Simulation summary

We ran r²SCAN on CuSn2Sb3 [Cc] and found that its calculated band gap is 0.0 eV. We ran HSE06 on Cu5RuAl6 [Cmmm] and found that its calculated band gap is 0.0 eV. We ran evGW0@r2SCAN on NaC [I41/acd] and found that its calculated band gap is 6.3 eV. We ran rVV10 on NbSn2Se2S4 [C2/m] ((001) biaxial strain, ε = +0.75%) and found that its calculated band gap is 0.0 eV. When Li2ZnSi [F-43m] is calculated with HSE06, the calculated band gap is 0.5 eV. We ran LDA on WVTe4 [Cm] and found that its calculated band gap is 0.0 eV. We ran vdW-DF-C09 on Ru3Al4 [R-3m] and found that its calculated band gap is 0.0 eV. We ran HSE06 on CuGa4MnSe8 [R3m] (under biaxial strain of +4.5% in the (0001) plane, other dimensions fixed) and found that its calculated band gap is 0.0 eV. We ran HSE06 on WRh2Al [P4/mmm] ((100) biaxial strain, ε = -1%) and found that its calculated band gap is 0.0 eV. We ran LDA on LaNiSb [P63/mmc] and found that its calculated band gap is 0.0 eV. When He [Im-3m] is calculated with HSE06+D3, the calculated band gap is 20.5 eV. When ordered SnW0.5Mo0.5Se4 [P3m1] (in the Sn2WMoS8 lattice) is calculated with HSE06, the calculated band gap is 0.0 eV. We ran r²SCAN on Si7C [Pm] ((100) biaxial strain, ε = +1%) and found that its calculated band gap is 0.0 eV. We ran r²SCAN on Nb2CSe2 [P-3m1] and found that its calculated band gap is 0.0 eV. We ran HSE06 on La10Ag8ZnCu [I4/mmm] and found that its calculated band gap is 0.0 eV. We ran r²SCAN on tetrataenite (FeNi) (+1.2% [001] uniaxial strain) and found that its calculated band gap is 0.0 eV. We ran N12 on Cu2CdGeTe4 [I-42m] and found that its calculated band gap is 0.0 eV. We ran SOGGA11-X on Rb3ClBr2 [P-3m1] and found that its calculated band gap is 6.8 eV. We ran rev-vdW-DF2 on PH3 [Ama2] and found that its calculated band gap is 4.2 eV. When MoP [P-6m2] (-1% biaxial strain in the (11-20) plane) is calculated with HSE06, the calculated band gap is 0.0 eV. Measurements on unstrained MoP (P-6m2) find a band gap of 0 eV (a metal, no gap). We ran HSE06+D3(BJ) on 2H-TaS2 and found that its calculated band gap is 0.0 eV. When Ba3In2Bi4 [C2/m] (under uniaxial strain of +1.5% in the [001] direction, other dimensions fixed) is calculated with r²SCAN, the calculated band gap is 0.0 eV. We ran GW (G₀W₀@HSE06) on Rb2CsNbO4 [I-42m] ([001], [100] shear strain component = +4.5%) and found that its calculated band gap is 5.7 eV. We ran rev-vdW-DF2 on ordered Mg0.5Zn0.5HfPt2 [R-3m] (+1.2% [0001] uniaxial strain) and found that its calculated band gap is 0.0 eV. When Sr2SiS4 [Ama2] is calculated with HSE06, the calculated band gap is 4.5 eV. Experiment gives Sr2SiS4 (monoclinic P21/m) a band gap of 4.35 eV (powder, diffuse reflectance). When C5H4P2O3Te2 [P-1] is calculated with HSE06+D3(BJ), the calculated band gap is 1.8 eV. When Ir8AgAu [P2/m] is calculated with HSE06, the calculated band gap is 0.0 eV. We ran HSE06 on In4B3P7 [Imm2] and found that its calculated band gap is 1.1 eV. We ran HSE12 on SbOBr [P4/nmm] and found that its calculated band gap is 2.7 eV. We ran PBE0-1/3 on Ag2Mo2O7 [P-1] and found that its calculated band gap is 5.1 eV. Experimentally, it has a band gap of 2.63 eV (diffuse reflectance). When HfMo2 [Fd-3m] is calculated with r2SCAN-L, the calculated band gap is 0.0 eV. Experiment gives HfMo2 (hP24 (Ni2Mn type), P63/mmc) a band gap of 0 eV (a metal, no gap). We ran optB88-vdW on NiAs-type NbS [P63/mmc] (-2.25% uniaxial strain along [11-20], other dimensions held) and found that its calculated band gap is 0.0 eV.